Computed values

We ran PET-OMAD-S (machine-learned potential) on trigonal Mg₂Sn₄CN (space group P3̄m1, No. 164) and found that its bulk modulus K is 54 GPa. We ran DFT-PBEsol on tetragonal BePb₃S₄ (space group I4̄2m, No. 121) and found that its formation energy from the elements is -0.40 eV per atom. We ran r2SCAN+D3(BJ) on C8H10N2 (space group P21/c) (at 4 GPa) and found that its unit-cell edge length a is 6.129 Å, its lattice parameter b is 6.295 Å, its c is 8.235 Å, its crystal density is 1.540 g/cm^3, its mean NN distance is 1.102 Å and its minimum first-shell coordination distance d_min of C is 1.087 Å. When monoclinic zinc metavanadate (space group C2, No. 5) (-2% uniaxial strain along [100]) is calculated with DD-r2SCANH, the computed smallest valence-to-conduction band gap at the same k-point is 4.665 eV. In the lab, unstrained ZnV2O6 (C2/m) shows a smallest direct gap of 2.6 eV (powder, diffuse reflectance). When triclinic C₁₆H₁₄IN₃S₂ (space group P1, No. 1) (at 6 GPa) is calculated with r2SCAN+D3(BJ), the computed energy gap is 2.48 eV. We ran HSE06+D3(BJ) on Ga7AlTe3Se5 (space group P3m1) (+0.75% biaxial strain in the (0001) plane) and found that its computed smallest valence-to-conduction band gap at the same k-point is 1.196 eV. When tetragonal Sr₂Ca₂PBiO (space group I4mm, No. 107) is calculated with DFT-r2SCAN, the effective mass of electrons is 0.24 mₑ. When rhombohedral dibismuth tritelluride (+1.6% uniaxial strain along [0001]) is calculated with HSE06+D3, the unit-cell edge length a is 4.368 Å, the c is 31.67 Å, the crystal density is 7.624 g/cm^3, the mean NN distance is 3.085 Å, the minimum first-shell coordination distance d_min of Te is 3.045 Å and the maximum distance from Te to its first-shell neighbors is 3.247 Å. When unstrained Bi2Te3 (tellurobismuthite, Bi2Te2S type, R-3m) is measured, the density is 7.862 g/cm³ (298 K, X-ray diffraction). When unstrained Bi2Te3 (tellurobismutite, R-3m) is measured, a = 4.395, c = 30.44 Å. When ZrTi2VC4 (space group C2/m) (-2.4% biaxial strain in the (001) plane) is calculated with revTPSS, the computed energy gap is 0.00 eV. When cubic tungsten(VI) sulfide (space group Pm3̄m, No. 221) is calculated with TM, the computed energy gap is 0.00 eV. When Hf3Nb3Pt2 (space group Pmm2) is calculated with vdW-DF2, the mean density of states in a window of roughly ±0.2 eV centred on E_F is 0.772 states/eV per atom. We ran rSCAN on hexagonal LiICl₂ (space group P6₃/mmc, No. 194) (at 2 GPa) and found that its orientationally averaged effective hole mass (harmonic average) is 0.776 mₑ. We ran SevenNet-l3i5 (machine-learned potential) on tetragonal Mn₂Ni₂Au (space group P4/mbm, No. 127) (remark: doubtful: it relaxed to a cell whose proportions differ from the given one's by over 8%) and found that its lowest Γ-point phonon frequency excluding acoustic modes (imaginary reported as negative) is -59.34 cm^-1. We ran WC on tetragonal MgHgSn₂As₄ (space group I4̄, No. 82) (remark: without LO-TO splitting) and found that its highest optical phonon frequency at Γ is 293 cm^-1. When orthorhombic Cu₂TiSe₂Te (space group Imm2, No. 44) (+3% biaxial strain in the (001) plane) is calculated with r2SCANh, the computed smallest valence-to-conduction band gap at the same k-point is 1.315 eV. We ran DFT-HSE06 on monoclinic CsLiTeBr₄Cl₂ (space group C2, No. 5) (at 8 GPa) and found that its volume is 25.5 Å3/atom.